compound	space group	system	measured	functional	remark	result
AlAsCo₂La₂	P4mm	-	-	PW91	-	total magnetic moment per atom 0.16 μ_B/atom
tetragonal WSi2	I4/mmm	-1.2% biaxial strain in the (001) plane	-	PET-MAD-S 1.6 (machine-learned potential)	-	min. optical phonon freq. at Γ (imag. as negative) 290.8 1/cm
H₄Mg₃O₅	P-3m1	uniaxial strain ∥ [1-100]: -2%	-	r²SCAN+D3(BJ)	-	theoretical lowest direct bandgap 4.925 eV
GeI₆Zn	-	two-dimensional structure	-	PBEsol	-	min. optical phonon freq. at Γ (imag. as negative) -142.4 1/cm
chalcopyrite CGSe	-	(001) in-plane biaxial strain of -1.2%	unstrained CuGaSe2 (I-42d): volume = 21.76 Å³/atom (293 K, diffraction)	r2SCAN	-	average volume per atom 21.6 Å^3/atom
Cd2Zn3S4Se	R3m	-	-	PET-OMAD-S (machine-learned potential)	-	formation energy per atom -0.70 eV/atom
AuIn₄	C2/m	(100) in-plane biaxial strain of +1%	-	PBEsol	-	cell parameter a 6.085 angstrom; b 3.588 angstrom; unit-cell parameter c 11.18 angstrom; mass density 9.068 g/cm^3; nearest-neighbor distance averaged over all atoms 2.934 angstrom; shortest center-to-vertex distance in the Au coordination polyhedron 2.804 angstrom
cinnabar (mercury(II) sulfide)	P3₂21	-	HgS (β, F-43m): electron mass = 0.028 m_e	PBE+D3(BJ)	doubtful	average electron effective mass 0.70 mₑ
Ni3Fe	I4/mmm	+1.5% uniaxial strain along [110]	unstrained Ni3Fe (Pm-3m): volume = 11.14 Å³/atom (diffraction)	PBE	-	average volume per atom 11.2 Å^3/atom
AsFSr₂	P4/mmm	-	-	PBEsol	-	average volume per atom 25.5 Å^3/atom
IrP₃ (iridium triphosphide)	Im-3	keeping the IrAs₃ lattice	-	PBEsol	-	bulk modulus 73 GPa
FeMg₆NiO₈	Fm-3m	-	-	PBE	not the ground state	mass density 4.202 g/cm^3; nearest-neighbor distance averaged over all atoms 2.113 angstrom; cell parameter a 8.499 angstrom; average Fe-site bond length (6 nearest neighbors) 2.093 angstrom
AgMg	R-3m	-	-	PBEsol	-	DOS near E_F (about ±0.2 eV) 0.300 states/eV per atom; Fermi-surface average of v_F 11.72 10⁵ m/s
zinc-blende gallium(III) antimonide	-	-	shear modulus = 34.2 GPa (isotropic average of measured elastic constants), Young's modulus = 76 GPa (cubic, 298 K), C11 = 88.4 GPa (at 298 K, from ultrasonic wave velocities), C12 = 40.4 GPa (cubic, 298 K), C44 = 43.3 GPa (cubic, 298 K)	PBE	-	Hill shear modulus 29.07 GPa; E_VRH 71.41 GPa; C11 71.32 GPa; C12 30.05 GPa; C44 36.58 GPa
Hf₃N₅TiZr	Imm2	-	-	r2SCAN	-	DOS near E_F (about ±0.2 eV) 0.323 states/eV per atom
NiSe (nickel monoselenide)	Fm-3m	(001) in-plane biaxial strain of +1.5%	-	rSCAN	-	DOS near E_F (about ±0.2 eV) 0.672 states/eV per atom; Fermi-surface average of v_F 7.355 10⁵ m/s